Computed values

formula	space group	case	functional	remark	result	measured
Ga4InP3As2	R3m	-	MN12-SX	-	calculated smallest direct gap 1.389 eV	-
MgSrS2	P4/mmm	-	DFT-HSE06	-	calculated smallest direct gap 2.572 eV; hole mass (harmonic mean over directions) 0.458 m_e	-
MgBaSe2	P6_3/mmc	-	DFT-HSE06	-	calculated smallest direct gap 2.587 eV	-
ZnWN2	P63/mmc	-	DFT-HSE06	-	calculated smallest direct gap 2.374 eV	-
MgSrPCl	P3m1	-	TPSSh	-	calculated smallest direct gap 3.082 eV	-
Al7InAs5P3	R3m	-	PBE0+SOC	-	calculated smallest direct gap 2.603 eV	-
Ge3Si6C	Cm	+3% uniaxial strain along [001], other dimensions held	HISS	-	calculated smallest direct gap 1.267 eV; energy relative to the unstrained cell 12.27 meV/atom; uniaxial stress, positive in tension 6.934 GPa	-
Mg6NPAs2	Fm-3m	-	DFT-r2SCAN	-	calculated smallest direct gap 1.394 eV	-
AlGaAg2O4	P-3m1	-	PBEsol0	-	calculated smallest direct gap 4.497 eV	-
PbCs2Br2At2	I4/mmm	at a pressure of 1.5 GPa	DFT-HSE06	-	calculated smallest direct gap 2.473 eV	-
VPtGa	F-43m	on the lattice of NbPtGa	vdW-DF3-opt1	-	calculated smallest direct gap 0.266 eV	-
SnHgPb3S5	R3m	-	DFT-HSE06	-	calculated smallest direct gap 0.748 eV	-
HgSc2SeTe3	P1	-	DFT-PBEsol	-	calculated smallest direct gap 1.351 eV	-
GaScYN3	P3m1	+1% axial strain in the [1-100] direction	ωB97X	-	calculated smallest direct gap 7.616 eV	-
AlGa3PAs3	Pmm2	(001) in-plane biaxial strain of -1.5%	TASK	-	calculated smallest direct gap 2.135 eV	-
alpha-GeTe	-	+2% axial strain in the [11-20] direction	MS0	-	calculated smallest direct gap 0.398 eV	-
AlLuLa2O6	P2_1/c	-	PBE0	-	calculated smallest direct gap 6.969 eV	-
Cd3Mg3S4Se2	P4mm	-	r2SCAN+SOC	-	calculated smallest direct gap 1.626 eV	-
SnTi2SSe5	P3m1	-	MS2	doubtful: the gap is so narrow that the bands may be crossed or inverted	calculated smallest direct gap 0.285 eV	-
Sc2SiGeO7	Cm	(001) in-plane biaxial strain of -1.5%	MN12-SX	-	calculated smallest direct gap 6.809 eV	-
rhombohedral GaLaO3	R-3c	+3.6% strain along the [1-100] axis, no transverse cell relaxation	B1WC	-	calculated smallest direct gap 4.821 eV	unstrained GaLaO3 (Pnma): band gap 4.4 eV
InAsO4	Cmmm	-	TPSSh	-	calculated smallest direct gap 1.218 eV	-
BiZnS2I	C2/m	-	DFT-HSE06	-	calculated smallest direct gap 2.796 eV	-
ZrSe2	R-3m	-	DFT-HSE06	-	calculated smallest direct gap 1.823 eV	ZrSe2 (P-3m1): smallest direct gap 1.61 eV
ordered Ga0.75Al0.25As	Cm	with the lattice vectors of Ga3AlP4	SCAN	-	calculated smallest direct gap 0.711 eV	Ga0.75Al0.25As (alloy, F-43m): band gap 1.81 eV (film, 300 K, direct, reflectivity)
monoclinic Cu2GeS3	-	+0.8% axial strain in the [001] direction	HISS	-	calculated smallest direct gap 1.972 eV; energy relative to the unstrained cell 0.390 meV/atom; uniaxial stress, positive in tension 0.860 GPa	unstrained Cu2GeS3 (Cc): band gap 1.65 eV (powder, 295 K, quantum-efficiency edge)
AlIn2N3	P3m1	-0.5% axial strain in the [0001] direction	GLLB-SC	-	calculated smallest direct gap 1.166 eV	-
Al2NP	Pmc2_1	at a pressure of 8 GPa	DFT-HSE06	-	calculated smallest direct gap 1.658 eV	-
PbHgSe2	R3m	-	DD-r2SCANH	-	calculated smallest direct gap 1.263 eV	-
InK3I4	I4/mmm	+2% axial strain in the [100] direction	DFT-HSE06	-	calculated smallest direct gap 2.911 eV	-
NaClF2	P6_3/mmc	-	DFT-HSE06	-	calculated smallest direct gap 4.418 eV	-
ZrSn2S5Se	Cm	-	rVV10	-	calculated smallest direct gap 0.337 eV	-